Simulation summary

Cd$_{2}$Se$_{3}$TeZn$_{2}$ (space group C2), +1% biaxial strain parallel to (001) by PET-MAD-S 1.6 (machine-learned potential) => volume 27 Å³ per atom
NbNi$_{3}$ (space group R$\bar{3}$m) by SevenNet-l3i5 (machine-learned potential) => elastic Debye temperature 319.8 K
Nb2CrFe3 (space group P63/mmc), +1.2% uniaxial strain along [0001] by r2SCAN (remark: doubtful) => volume 14 Å³ per atom
CH3SiNO (space group Pnma) by HSE06+D3(BJ) => calculated band gap 7.1 eV
SiO$_{2}$ (silica) (space group C2) by PBEsol (remark: doubtful) => hole mass (harmonic mean over directions) 4.682 m_e
Bi$_{2}$O$_{2}$Se (bismuth oxyselenide) (space group I4/mmm), [001]–[100] shear strain: +2.25% by HISS+SOC => mean electron effective mass 0.21 electron masses [observed: unstrained Bi2O2Se (I4/mmm): electron mass = 0.37 m_e (along c)]
1T-niobium disulfide (space group P$\bar{3}$m1) by HISS (remark: doubtful: it includes the strain energy of another functional's geometry) => energy relative to the P63/mmc structure 30.01 meV/atom
Fe$_{4}$MnNiPt$_{2}$ (space group P2/m), ordered, space group Pmmm by MACE-MPA-0 (machine-learned potential) => volume 13 Å³ per atom
AlF$_{6}$Mo (space group Fm$\bar{3}$m) by HSE06 (remark: doubtful: it includes the strain energy of another functional's geometry) => formation energy -3.1 eV per atom
HfZn$_{5}$Zr$_{4}$ (space group P4/mmm) by PET-OMat-S (machine-learned potential) => formation energy -0.3 eV per atom
CO$_{2}$ (carbon dioxide) (space group P4$_{2}$/mnm), under 2 GPa pressure by rVV10 => lowest optical phonon at the zone centre (negative if imaginary) 131.3 cm⁻¹
C$_{14}$H$_{8}$Hg$_{2}$I$_{4}$S$_{6}$ (space group P$\bar{1}$), +0.75% biaxial strain parallel to (001) by r2SCAN+D3(BJ) => calculated band gap 2.0 eV
Au$_{2}$In$_{2}$Pd$_{3}$ (space group C2/m) by PBEsol+DMFT => largest lasting moment of a d shell in the paramagnet 0.000 μB, largest instantaneous moment of a d shell 0.643 μB, mass enhancement of the quasiparticles 1.008
orthorhombic cesium lead bromide, under uniaxial strain of +1% in the [001] direction by r2SCAN => volume 39 Å³ per atom [observed: unstrained CsPbBr3 (Pnma): volume = 39.83 Å³/atom (diffraction)]
Mn8Ga (space group I4/mmm) by PBEsol => formation energy 0.0 eV per atom
AuCo$_{3}$Sn$_{6}$ (space group R$\bar{3}$m) by HSE06 => calculated band gap 0.0 eV